Within r2SCAN meta-GGA, Cr<sub>3</sub>MnGa<sub>2</sub> [P4/mmm, tetragonal] is found to have a mean surface energy of the equilibrium shape of 1.52 J/m², a flatness of the equilibrium shape of 1.08, an elongation of the equilibrium shape of 1, a sphericity of the equilibrium shape of 0.94 and a formation energy of a 5 nm particle of 0.109 eV per atom.
Pb7AuSn8Te16 [Cm] (no spin) was studied in HSEsol, where its volume equals 32.2 Å³/atom.
AcCdIn<sub>2</sub> [Pnma, orthorhombic] was studied in r2SCAN meta-GGA, where its formation energy equals -0.50 eV/atom.
Pu2Pt3 [Cmce] was studied in r2SCAN meta-GGA, where its bulk modulus equals 120 GPa.
BaSr3Zr4O12 [P4/mmm] was studied in HSE06 hybrid DFT, where its theoretical band gap equals 4.77 eV.
Bi3GaO6 [Cmc21] was studied in an optimally tuned hybrid with spin-orbit coupling, where its theoretical band gap equals 3.23 eV.
NiIn<sub>18</sub>Mo<sub>2</sub>O<sub>36</sub> [P1, triclinic] was studied in r2SCANh (remark: the magnetic order is undecided), where its net magnetic moment equals 0.04 μB/atom.
Within r2SCAN meta-GGA, ThMnAl [Imma, orthorhombic] is found to have a shear modulus of 51 GPa and a Young's modulus of 123 GPa.
ordered Hg<sub>0.5</sub>Zn<sub>0.5</sub>SnAs<sub>2</sub> [I-4, tetragonal] was studied in r2SCAN+rVV10, where its density equals 6.30 g/cm³, its energy above competing phases equals 14 meV/atom and its cohesive energy equals 2.84 eV/atom.
Within r2SCAN+U, Mg7FeSi4O16 [P-1] (remark: the magnetic order is undecided) is found to have a largest atomic moment of 3.48 μB, a magnetisation of 0.16 T and a lead of parallel spins over the best other order of -1 meV per magnetic atom.
SnO<sub>2</sub> (tin(IV) oxide) [Pbcn, orthorhombic] was studied in r2SCAN meta-GGA, where its volume equals 12.0 Å³/atom. In the lab, SnO2 (P42/mnm) shows a volume of 11.91 Å³/atom (diffraction).
The (011) surface of Sr2Sc2O5 [Ima2] was studied in r2SCAN+rVV10 (remark: may be polar), where its surface energy equals 1.45 J/m2.